First-principles data

BaAuSi2P3 in P21/m, no. 11 by r²SCAN+D3(BJ) (remark: doubtful: it includes the strain energy of another functional's geometry) -> heat of formation -0.6 eV per atom
RbCdIrCl6 in P312, no. 149 by HISS (remark: doubtful) -> electron band mass 3.97 m_e
BeZn2Se3 in Imm2, no. 44 by HISS+SOC -> theoretical band-gap energy 3.4 eV
Ca3ZnO4 in Cmmm, -1.6% uniaxial strain along [001] by optB88-vdW -> strain energy per atom 1.790 meV/atom, tension-positive uniaxial stress -2.801 GPa
NiB4 in R-3m, no. 166 by SG4 -> average DOS within approximately ±0.2 eV of the Fermi level 0.171 states/eV per atom, G_VRH 165.5 GPa, aggregate Young's modulus Y (VRH) 411.0 GPa, second-order elastic constant C11 408.7 GPa, second-order elastic constant C12 140.0 GPa, second-order elastic constant C13 192.2 GPa
SiC in P42/mnm, no. 136, -2% uniaxial strain parallel to [100] by GFN1-xTB (tight binding) -> mean atomic volume 12 Å3/atom; vs measured: unstrained SiC (R3m): volume = 10.36 Å³/atom (diffraction)
NiAu in R-3m by r²SCAN+rVV10 -> magnetic moment per atom 0.4 Bohr magnetons per atom
InAl3Sb4 in I-42m, +1% biaxial strain in the (100) plane by PET-OMAD-S (machine-learned potential) -> mean atomic volume 31 Å3/atom
V2MoAl in Ama2, no. 40 by HSE12+SOC -> mean atomic volume 14 Å3/atom
InAl3GaPAs4 in Cm, no. 8 by PBEsol -> heat of formation -0.4 eV per atom
Sc3SeO2 in Immm, no. 71 by r2SCAN -> average DOS within approximately ±0.2 eV of the Fermi level 0.581 states/eV per atom
HgZnS2 in Pna21, +2% biaxial strain in the (001) plane by HLE16 -> theoretical lowest direct bandgap 1.849 eV
Al2WMo in Fm-3m, no. 225 by EAM (force field) (remark: doubtful: the cell is unstable against strain in DFT) -> G_VRH 55.46 GPa, aggregate Young's modulus Y (VRH) 150.4 GPa, second-order elastic constant C11 229.9 GPa, second-order elastic constant C12 147.0 GPa, second-order elastic constant C44 67.40 GPa, Poisson's ratio from the Hill-averaged bulk and shear moduli 0.356
AlB2-type MgB2 in P6/mmm by LDA -> θD^el 1064 K; vs measured: Debye temperature = 750 K (AlB2 type, calorimetric, specific heat)
MgZn2S2Se in P3m1, no. 156 by PET-MAD-S 1.6 (machine-learned potential) -> bulk modulus 64 GPa
Pb2SeTe in Pmm2, no. 25, +2.4% uniaxial strain parallel to [010] by LDA (remark: without LO-TO splitting) -> highest-frequency Γ mode without LO–TO splitting 93 1/cm
CsYIn2I2Br4 in P1, no. 1 by LDA (remark: doubtful: the cell and its end members may not have kept one structure) -> excess enthalpy over a mechanical mixture of R3 CsYIn2Br6 and R3 CsYIn2I6 -16.06 meV/atom
In3ScAl2Sb6 in Pmm2, no. 25 by optB88-vdW -> theoretical lowest direct bandgap 0.539 eV
NaLiCoSnO4 in P2/m, no. 10 by HISS -> frequency of the highest optical mode at Γ in the computed cell 609.2 1/cm, maximum atom-resolved spin moment 2.701 μ_B
NbCu5 in Cmmm by HSE12s -> mean atomic volume 13 Å3/atom
TiNbMoCu in F-43m, no. 216, +1% (001) biaxial strain by AM05 -> average DOS within approximately ±0.2 eV of the Fermi level 0.994 states/eV per atom, average Fermi velocity 3.353 10⁵ m/s, strain energy per atom 1.341 meV/atom, average in-plane normal stress (+ tensile, − compressive) 1.663 GPa
ScAl2N3 in I-4m2, no. 119, +2% uniaxial strain parallel to [001] by r2SCAN -> mean transverse strain ε_trans -0.731 %
TiNb2C2 in R-3m by r2SCAN -> mean atomic volume 13 Å3/atom
HfNbTa2Ge2 in Cmcm, no. 63, 5 GPa by BEEF-vdW -> theoretical band-gap energy 0.0 eV
InAlTe2 in Cm by PBEsol -> heat of formation -0.3 eV per atom
HfTiNS in P63mc, no. 186 by rev-vdW-DF2 -> heat of formation -1.8 eV per atom
Fe3Ge in Pm-3m, no. 221, +0.8% (001) biaxial strain by r2SCAN (remark: without LO-TO splitting) -> highest-frequency Γ mode without LO–TO splitting 299 1/cm
Ti2CoAl3 in R-3m, at 4 GPa by r2SCAN (remark: without LO-TO splitting) -> highest-frequency Γ mode without LO–TO splitting 572 1/cm
Mo2NiSi2 in P4/mbm by PBEsol (remark: without LO-TO splitting) -> highest-frequency Γ mode without LO–TO splitting 525 1/cm
AlNbO4 in I-4m2, no. 119, initial space group I-4m2 by PBEsol -> harmonic mean of the directional hole effective masses 2.576 m_e, G_VRH 66.33 GPa, aggregate Young's modulus Y (VRH) 177.6 GPa, second-order elastic constant C11 359.9 GPa, second-order elastic constant C12 120.6 GPa
In3Ga5P2As6 in R3m, +1.6% biaxial strain in the (0001) plane by r²SCAN+rVV10 -> theoretical lowest direct bandgap 0.287 eV
MgS in P63mc, no. 186 by GW (G₀W₀@HSE06) -> theoretical lowest direct bandgap 5.567 eV